{"compound": "orthorhombic SrGa2Se2Te2", "space_group": "Cccm, No. 66", "system": "same cell size and shape as BaGa2Se2Te2", "method": "HSE06", "calculated band gap [eV]": 2.0}
{"compound": "CuPt2Si", "space_group": "C2/m", "method": "HSE06", "calculated band gap [eV]": 0.0}
{"compound": "tetragonal BaYSe2F", "space_group": "P4/mmm, No. 123", "system": "biaxial ε_∥ = -1%, (001) plane", "method": "LDA", "calculated band gap [eV]": 1.4}
{"compound": "Y2S3", "space_group": "R-3", "system": "on the lattice of Sc2S3", "measured": "unstrained Y2S3 (monoclinic, P21/m): band gap 2.58 eV", "method": "GGA-PBEsol", "calculated band gap [eV]": 1.5}
{"compound": "GaAl3N4", "space_group": "P-4m2", "system": "+1% biaxial strain in the (100) plane", "measured": "Al0.75Ga0.25N (alloy, wurtzite, P63mc): band gap 5.25 eV (film, 300 K, deep-UV photoluminescence)", "method": "ωB97X", "calculated band gap [eV]": 9.5}
{"compound": "Ca2LaTaO6", "space_group": "C2/m", "method": "HSE06", "calculated band gap [eV]": 4.7}
{"compound": "Cs2SrSnTe4", "space_group": "I-42m", "method": "HSE06", "calculated band gap [eV]": 2.2}
{"compound": "Sc3SbSe2Te4", "space_group": "R3m", "method": "HSE06+D3(BJ)", "calculated band gap [eV]": 0.4}
{"compound": "Ba3Mg3AsN2H3", "space_group": "R3", "method": "HSE06", "calculated band gap [eV]": 2.1}
{"compound": "Zn2SiO4", "space_group": "I-42m", "measured": "Zn2SiO4 (willemite, R-3): band gap 5.4 eV", "method": "HSE06", "calculated band gap [eV]": 4.6}
{"compound": "hcp Zn", "space_group": "P63/mmc", "measured": "band gap 0 eV (a metal, no gap)", "method": "HSE06", "calculated band gap [eV]": 0.0}
{"compound": "hexagonal LaNi3Cu2", "space_group": "P6/mmm, No. 191", "measured": "band gap 0 eV (Haucke compound, a metal, no gap)", "method": "LDA (VWN)", "calculated band gap [eV]": 0.0}
{"compound": "monoclinic Ta2CrMn2Fe", "space_group": "C2/m, No. 12", "method": "LDA", "calculated band gap [eV]": 0.0}
{"compound": "CuNb2Sb3", "space_group": "P-4m2", "system": "-0.75% uniaxial strain along [001]", "method": "MN12-SX", "calculated band gap [eV]": 0.0}
{"compound": "monoclinic BaCaNi", "space_group": "P21/m, No. 11", "system": "uniaxial strain ∥ [100]: +2%", "method": "GAM", "calculated band gap [eV]": 0.0}
{"compound": "rhombohedral NaCaCdInBr6", "space_group": "R3, No. 146", "method": "r²SCANh", "calculated band gap [eV]": 3.4}